KNiF3 [P4/mmm] / HSE06 hybrid DFT / maximum site-projected spin moment: 1.809 μ_B; vs experiment: KNiF3 (perovskite, Pm-3m): ordered moment = 2.2 μB (for Ni)
Na2NiTiO4 [P2/m] / r2SCAN meta-GGA / maximum site-projected spin moment: 1.612 μ_B
ScFeCl6, atomically thin sheet, both in-plane lattice constants changed by -1% / HSE06 hybrid DFT / maximum site-projected spin moment: 4.074 μ_B
PbFe2TiO6 [R3], at the lattice parameters of BaFe2TiO6 / TPSS / maximum site-projected spin moment: 3.776 μ_B
MnVO3 [R-3] / DFT (PBE) / maximum site-projected spin moment: 3.683 μ_B
La2Ni2Tl [Pbam] / DFT (PBE) / maximum site-projected spin moment: 0.000 μ_B
Na2NiSbF7 [Imma] / r2SCAN meta-GGA / maximum site-projected spin moment: 1.750 μ_B
MnGa2Se4 [I-42m], -2.4% equibiaxial strain in (001), other strain components zero / DFT-LDA / maximum site-projected spin moment: 4.550 μ_B; vs experiment: unstrained MnGa2Se4 (I-4): ordered moment = 4.8 μB (for Mn, neutron powder diffraction at 4.2 and 3 K)
Mn6InZnN2 [P4/mmm], on the lattice of Mn6AgZnN2 / DFT-LDA (remark: doubtful) / maximum site-projected spin moment: 1.083 μ_B; vs experiment: unstrained Mn6InZnN2 (alloy, Pm-3m): ordered moment = 2.49 μB (for Mn, 10 K, neutron powder diffraction)
MgFe2O4 [Cmcm] / vdW-DF-C09 / maximum site-projected spin moment: 3.464 μ_B; vs experiment: MgFe2O4 (spinel, Fd-3m): ordered moment = 2.48 μB (for Fe, Fe3+ on octahedral B site, 14 mol% Mg on A sites, neutron diffraction)
NaFeO2 [C2/m] / r2SCAN meta-GGA (remark: doubtful) / maximum site-projected spin moment: 4.070 μ_B; vs experiment: NaFeO2 (β, Pna21): ordered moment = 4.2 μB (for Fe, 290 K)
Co6CrGe6 [P6/mmm] / DFT (PBE) / maximum site-projected spin moment: 3.260 μ_B
CrBr2 [P-1] / DFT-LDA / maximum site-projected spin moment: 3.356 μ_B
K2V8O17 [C2/m] / PBE+U / maximum site-projected spin moment: 1.230 μ_B
Sb2FeGaO6 [R3], -3% equibiaxial strain in (0001), other strain components zero / DFT (PBE) / maximum site-projected spin moment: 4.100 μ_B
V5MnO9F3 [Amm2] / PBE+U / maximum site-projected spin moment: 4.520 μ_B
murashkoite (FeP), +4.5% equibiaxial strain in (001), other strain components zero / DFT (PBEsol) / maximum site-projected spin moment: 0.749 μ_B / E_strain: 63.98 meV/atom / mean in-plane stress (negative in compression): 18.58 GPa; vs experiment: unstrained FeP (MnP-type orthorhombic, helimagnetic, Pnma): ordered moment = 0.46 μB (for Fe, neutron diffraction)
Ca2Ti2MnO8 [C2/m], +2% biaxial strain in the (001) plane, other dimensions held / r²SCANh / maximum site-projected spin moment: 2.594 μ_B
Sr2Mn2O5 [Pbam], spins ferromagnetic / r2SCAN meta-GGA / maximum site-projected spin moment: 3.623 μ_B; vs experiment: Sr2Mn2O5 (Pbam): ordered moment = 3.44 μB (for Mn, at 20 K, by neutron diffraction, on a powder)
RbCr3F10 [Pmma] / PBE+U / maximum site-projected spin moment: 2.910 μ_B
Sr2NiIn2O6 [Cmce] / r2SCAN meta-GGA / maximum site-projected spin moment: 1.440 μ_B
Mg2MnGa3 [Cmcm] / DFT (PBE) / maximum site-projected spin moment: 2.310 μ_B
AsFeNi2O6 [R3] / DFT (PBE) / maximum site-projected spin moment: 1.454 μ_B
KNiPO4 [Pna21] / r2SCAN meta-GGA / maximum site-projected spin moment: 1.690 μ_B
rock-salt CrN [Fm-3m] / HSE03 (remark: not the ground state) / maximum site-projected spin moment: 2.809 μ_B; vs experiment: ordered moment = 2.4 μB (for Cr, in the orthorhombic phase below the Néel point, by neutron diffraction)
CdCoO2 [Pmc21], ferromagnetic (001) planes stacked antiferromagnetically / PBE+U / maximum site-projected spin moment: 2.552 μ_B
Mo4AlSe8 [F-43m] / DFT (PBE) / maximum site-projected spin moment: 0.248 μ_B
cubic K2ReCl6 / DFT (PBE) / maximum site-projected spin moment: 2.479 μ_B; vs experiment: ordered moment = 2.7 μB (for Re, neutron diffraction)
CoF2 [P42/mnm], -4.5% equibiaxial strain in (001) / DFT (PBE) / maximum site-projected spin moment: 2.624 μ_B; vs experiment: unstrained CoF2 (P42/mnm): ordered moment = 2.57 μB (for Co, at a low temperature)
monoclinic FeNbO4 [P2/c] / r2SCAN meta-GGA (remark: not the ground state) / maximum site-projected spin moment: 3.894 μ_B
WVO4 [Pmma], FM ordering / DFT (PBE) (remark: doubtful) / maximum site-projected spin moment: 1.400 μ_B
CrNiAs [P-62m] / LAK / maximum site-projected spin moment: 3.394 μ_B; vs experiment: ordered moment = 1.25 μB (powder, for Cr, neutron diffraction)